Computed values

DFT-r2SCAN run on NdZr₂Mn₆Si₆ (I4/mmm) finished: average volume per atom = 15.2 Å³ per atom
DFT-r2SCAN run on LaAu₂Sn₂ (P4/nmm) finished: average volume per atom = 24.5 Å³ per atom
DFT-r2SCAN run on MnFe₂AlO₄(OH)₄ (P2₁) finished: average volume per atom = 8.0 Å³ per atom
DFT-r2SCAN run on PdPtSi (Pnma) finished: average volume per atom = 14.5 Å³ per atom
DFT-r2SCAN run on Y₃Ni₂ (C2/m) finished: average volume per atom = 22.7 Å³ per atom [experiment: Y3Ni2 (P41212): volume 23.09 Å³/atom (diffraction)]
DFT-r2SCAN run on ordered Rb₀.₅Li₂.₅As (R3̄m) finished: average volume per atom = 19.4 Å³ per atom
r2SCAN+rVV10 run on KBS2 (Immm) finished: average volume per atom = 22.0 Å³ per atom [experiment: KBS2 (R-3c): volume 24.41 Å³/atom (diffraction)]
DFT-PBEsol run on ThIn (I4₁/amd) finished: average volume per atom = 27.6 Å³ per atom [experiment: ThIn (Pbcm): volume 29.22 Å³/atom (diffraction)]
r2SCAN+rVV10 run on CsTl4I5 (P4/mmm) finished: average volume per atom = 38.5 Å³ per atom
DFT-r2SCAN run on HfZrSi4 (I-4m2) finished: average volume per atom = 16.5 Å³ per atom
DFT-PBE run on Y₂Fe₃Ir (P6₃/mmc) finished: average volume per atom = 16.5 Å³ per atom
DFT-r2SCAN run on CaGeN2 (Pna21) finished: average volume per atom = 13.6 Å³ per atom
vdW-DF-cx run on SrSnSe₂ (P2₁/m) finished: average volume per atom = 28.7 Å³ per atom
DFT-r2SCAN run on CaNb₂O₄ (Pc) finished: average volume per atom = 12.7 Å³ per atom [experiment: CaNb2O4 (Pbcm): volume 12.55 Å³/atom (diffraction)]
DFT-r2SCAN run on chalcopyrite-type CuPN₂ finished: average volume per atom = 9.6 Å³ per atom
DFT-r2SCAN run on ordered Cs₁.₅Rb₀.₅Te (Pmc2₁) finished: average volume per atom = 51.5 Å³ per atom